compound	symmetry	system	functional	remark	result	expt.
orthorhombic CsPbCl3	Amm2, #38	-	PBE	-	theoretical minimum direct band gap 2.196 eV	-
trigonal Al2InGa3As6	P31m, #157	+1.6% biaxial strain in the (0001) plane, other dimensions held	PBE+D3(BJ)	-	directional harmonic mean hole mass ⟨1/mh*⟩⁻¹ 0.090 m0	-
orthorhombic ScPb2BiO6	Amm2, #38	-	r²SCAN	doubtful: the gap is so narrow that the bands may be crossed or inverted	theoretical minimum direct band gap 0.098 eV	-
Rb2MnFeF6	P4/mmm	-	r²SCAN	-	total magnetic moment per atom 0.00 μB/atom	-
monoclinic Ti3PtSi4	P21/m, #11	-	PBE	-	lattice parameter a 6.713 Å; cell parameter along the b axis 3.711 Å; c lattice constant 9.641 Å; crystal density 6.241 g/cm³; average nearest-neighbor distance 2.488 Å; conventional unit-cell parameter β 92.22 degrees	-
cubic LiInAuSn	F-43m, #216	-	PBEsol	-	near-Fermi-level density of states (DOS, window half-width ≈ 0.2 eV) 0.447 states/eV per atom	-
orthorhombic Rb2NiTe2	Immm, #71	+2% uniaxial strain along [010], other dimensions held	r2SCAN+rVV10	-	strain energy 1.633 meV atom⁻¹; uniaxial stress σ (positive in tension) 0.778 GPa	-
orthorhombic Hf2NbCN2	Immm, #71	-	revPBE	-	near-Fermi-level density of states (DOS, window half-width ≈ 0.2 eV) 0.311 states/eV per atom	-
BaTiO3	Amm2	+2.4% biaxial strain in the (100) plane	PBE	without LO-TO splitting	ω_max(Γ) 590 cm^-1	unstrained BaTiO3 (Amm2): highest zone-centre phonon = 532 cm⁻¹ (Raman scattering)
tetragonal BaY2FeO5	P4/mbm, #127	-	PBE+U	-	theoretical E_CBM − E_VBM over the mesh k-points only (may exceed the true Eg, taken as 0 if below 0.1 eV) 2.47 eV	-
tetragonal CoCuInAl	P4mm, #99	-	PET-OMat-S (machine-learned potential)	-	compression modulus 113 GPa	-
tetragonal Th3Si2	P4/mbm, #127	-1% biaxial strain in the (100) plane	PBEsol	without LO-TO splitting	ω_max(Γ) 351 cm^-1	-